{"formula": "cubic AlFe4Hf", "sg": "F-43m", "xc": "HISS", "density of states within about 0.4 eV of the Fermi energy [states/eV per atom]": 0.532, "spin polarization ratio near the Fermi energy [%]": -40.46, "largest single-site spin moment (m_max) [Bohr magnetons]": 2.941}
{"formula": "tetragonal Ni2SrSi2N", "sg": "I4/mmm", "xc": "hybrid DFT (HSE06)", "theoretical energy gap [eV]": 0.0}
{"formula": "PbFCl-type NdSeF", "measured": "a = 4.02 Å (powder XRD)", "xc": "DFT-PBEsol", "a-axis lattice constant [Å]": 3.992, "lattice parameter c [Å]": 7.029, "crystal density [g cm⁻³]": 7.180, "average nearest-neighbor distance ⟨d_NN⟩ [Å]": 2.670, "minimum nearest-neighbour distance [Å]": 2.512}
{"formula": "tetragonal Rh8Ti", "sg": "I4/mmm", "xc": "DFT-PBEsol", "V/N [Å^3/atom]": 14}
{"formula": "tetragonal FeGe2", "sg": "I4/mcm", "case": "indium substitutional on iron (In_Fe), 1-in-8 replacement", "xc": "DFT-PBEsol", "density of states within about 0.4 eV of the Fermi energy [states/eV per atom]": 0.586, "spin polarization ratio near the Fermi energy [%]": -24.08, "net spin magnetic moment per cell [Bohr magnetons]": 7.29, "largest single-site spin moment (m_max) [Bohr magnetons]": 1.500}
{"formula": "rhombohedral AlZr2C", "sg": "R-3m", "case": "(11-20) surface, thickness t = 6.6 Å", "xc": "hybrid DFT (HSE06)", "remark": "doubtful: it includes the strain energy of another functional's geometry", "surface energy per unit area [J/m2]": 2.3}
{"formula": "Pt3Ti", "case": "(100) slab, thickness ≈ 8 Å", "xc": "hybrid DFT (HSE06)", "remark": "doubtful: this k-mesh is coarse for a metal", "E_vac − E_F [eV]": 4.8}
{"formula": "B3 BeS", "case": "rhodium substitutional on beryllium (Rh_Be), 1-in-27 replacement", "measured": "undoped BeS (F-43m): band gap = 5.5 eV", "xc": "r2SCAN0", "remark": "doubtful", "theoretical maximum gap around the Fermi energy [eV]": 2.820}